First-principles data

Crystal  Space group  Case  Theory  Remark  Result  experiment
ordered Zn$_{0.75}$Cd$_{0.25}$As$_{2}$  P$\bar{3}$m1  -  r²SCAN+rVV10  doubtful  mean density of states in a window of roughly ±0.4 eV centred on E$_{F}$ 0.386 states/eV per atom  -
Y6NbO12  R-3  -  DFT (PBEsol)  -  mean density of states in a window of roughly ±0.4 eV centred on E$_{F}$ 0.554 states/eV per atom  -
MnGa$_{4}$  Im$\bar{3}$m  at 4 GPa  DFT-LDA  -  mean density of states in a window of roughly ±0.4 eV centred on E$_{F}$ 0.495 states/eV per atom; maximum local spin moment 0.632 μB  MnGa4 (cubic PtHg4 type, Im-3m) at ambient pressure: ordered moment 0.8 μB (for Mn, 1.5 K, neutron powder diffraction)
La$_{2}$NiPtZn  Cm  -  HSEsol  -  mean density of states in a window of roughly ±0.4 eV centred on E$_{F}$ 0.514 states/eV per atom; mixing enthalpy with respect to Immm La$_{2}$Ni$_{2}$Zn and Immm La$_{2}$Pt$_{2}$Zn -8.550 meV per atom  -
ordered Sr$_{0.5}$Ca$_{0.5}$LaPt$_{4}$  C2/m  -  r²SCAN+SOC  -  mean density of states in a window of roughly ±0.4 eV centred on E$_{F}$ 0.568 states/eV per atom  -
Sn$_{7}$Ge$_{4}$Si  P3m1  +2.4% biaxial strain in the (0001) plane, other dimensions held  v2-sregTM  -  mean density of states in a window of roughly ±0.4 eV centred on E$_{F}$ 0.113 states/eV per atom  -
SrZn$_{2}$Bi$_{2}$  C2/m  -  DFT (PBEsol)  -  mean density of states in a window of roughly ±0.4 eV centred on E$_{F}$ 0.104 states/eV per atom; largest normal-mode wavenumber at the simulation cell's Brillouin-zone center 153.2 1/cm  -
Mn$_{2}$FeNi  Pmm2  -  WC  -  mean density of states in a window of roughly ±0.4 eV centred on E$_{F}$ 1.271 states/eV per atom  -
ordered La$_{2}$P$_{0.5}$Sb$_{0.5}$Bi  P2/m  -  r2SCAN meta-GGA  -  mean density of states in a window of roughly ±0.4 eV centred on E$_{F}$ 0.152 states/eV per atom  -
ordered Mg$_{2}$Pd$_{3}$Sb$_{0.5}$As$_{0.5}$  C2/m  -  optB88-vdW  -  mean density of states in a window of roughly ±0.4 eV centred on E$_{F}$ 0.348 states/eV per atom  -
HfV$_{2}$Rh$_{9}$  P$\bar{3}$m1  -0.8% biaxial strain in the (0001) plane  r2SCAN meta-GGA  -  mean density of states in a window of roughly ±0.4 eV centred on E$_{F}$ 0.657 states/eV per atom; E$_{strain}$ 3.333 meV per atom; average in-plane stress (tensile positive) -4.884 GPa  -
ordered Ta$_{0.75}$Nb$_{0.25}$W$_{1.5}$Mo$_{0.5}$  Immm  -  r²SCAN+D3(BJ)-ATM+SOC  -  mean density of states in a window of roughly ±0.4 eV centred on E$_{F}$ 0.462 states/eV per atom; mixing enthalpy with respect to Immm TaW$_{2}$Mo and Immm TaW$_{2}$Nb -5.959 meV per atom  -
Nb3Pd  Pm-3n  -  DFT-LDA  -  mean density of states in a window of roughly ±0.4 eV centred on E$_{F}$ 1.095 states/eV per atom; Hill shear modulus 79.45 GPa; isotropic Young's modulus in the Voigt–Reuss–Hill (VRH) scheme 212.3 GPa; elastic stiffness constant C$_{11}$ 389.0 GPa; elastic stiffness constant C$_{12}$ 129.2 GPa; elastic stiffness constant C$_{44}$ 56.52 GPa  -
Mo2Pt2Se7Te  P3m1  -  rVV10  -  mean density of states in a window of roughly ±0.4 eV centred on E$_{F}$ 0.608 states/eV per atom; Hill shear modulus 19.65 GPa; isotropic Young's modulus in the Voigt–Reuss–Hill (VRH) scheme 50.90 GPa; elastic stiffness constant C$_{11}$ 106.0 GPa; elastic stiffness constant C$_{12}$ 31.93 GPa; elastic stiffness constant C$_{13}$ 28.42 GPa  -
ordered Ba$_{0.5}$Sr$_{2.5}$MgAg$_{2}$  I4/mmm  -  rMS-RPBEl  -  mean density of states in a window of roughly ±0.4 eV centred on E$_{F}$ 0.766 states/eV per atom  -
HfTa$_{2}$Cu  P4/mmm  -  r²SCAN+SOC  -  mean density of states in a window of roughly ±0.4 eV centred on E$_{F}$ 0.920 states/eV per atom  -
Nb$_{5}$VMo$_{2}$  C2  -  DFT (PBEsol)  -  mean density of states in a window of roughly ±0.4 eV centred on E$_{F}$ 1.048 states/eV per atom; Hill shear modulus 47.59 GPa; isotropic Young's modulus in the Voigt–Reuss–Hill (VRH) scheme 132.5 GPa; largest normal-mode wavenumber at the simulation cell's Brillouin-zone center 248.6 1/cm; mixing enthalpy with respect to Immm V$_{3}$Mo and Immm Nb$_{3}$Mo 24.30 meV per atom; VRH Poisson's ratio 0.392  -
Sr2PdPtAs2  Pc  -  WC  -  mean density of states in a window of roughly ±0.4 eV centred on E$_{F}$ 0.428 states/eV per atom  -
Y2O  Fddd  -  DFT (PBEsol)  -  mean density of states in a window of roughly ±0.4 eV centred on E$_{F}$ 0.684 states/eV per atom; largest normal-mode wavenumber at the simulation cell's Brillouin-zone center 353.9 1/cm  -
Y6Pt3Al2Ga  C2  -  r2SCAN meta-GGA  -  mean density of states in a window of roughly ±0.4 eV centred on E$_{F}$ 0.753 states/eV per atom; largest normal-mode wavenumber at the simulation cell's Brillouin-zone center 296.7 1/cm; mixing enthalpy with respect to Amm2 Y$_{2}$PtAl and Amm2 Y$_{2}$PtGa -2.051 meV per atom  -
Pd$_{2}$PtSn$_{4}$  C2/m  -  DFT (PBEsol)  -  mean density of states in a window of roughly ±0.4 eV centred on E$_{F}$ 0.355 states/eV per atom; Hill shear modulus 38.41 GPa; isotropic Young's modulus in the Voigt–Reuss–Hill (VRH) scheme 103.7 GPa; largest normal-mode wavenumber at the simulation cell's Brillouin-zone center 197.5 1/cm; mixing enthalpy with respect to C2/m Pd$_{3}$Sn$_{4}$ and C2/m Pt$_{3}$Sn$_{4}$ -20.36 meV per atom; VRH Poisson's ratio 0.350  -
ZrTaAu  P4/nmm  -  r2SCAN meta-GGA  -  mean density of states in a window of roughly ±0.4 eV centred on E$_{F}$ 0.779 states/eV per atom; largest normal-mode wavenumber at the simulation cell's Brillouin-zone center 196.5 1/cm  -
LaYNi8Ge2  Immm  -  HSE06 hybrid DFT  -  mean density of states in a window of roughly ±0.4 eV centred on E$_{F}$ 0.426 states/eV per atom; mixing enthalpy with respect to Cmmm LaNi$_{4}$Ge and Cmmm YNi$_{4}$Ge 0.262 meV per atom  -
MoIr$_{3}$Al$_{2}$  P4/mmm  -  HSE06 hybrid DFT  -  mean density of states in a window of roughly ±0.4 eV centred on E$_{F}$ 0.188 states/eV per atom  -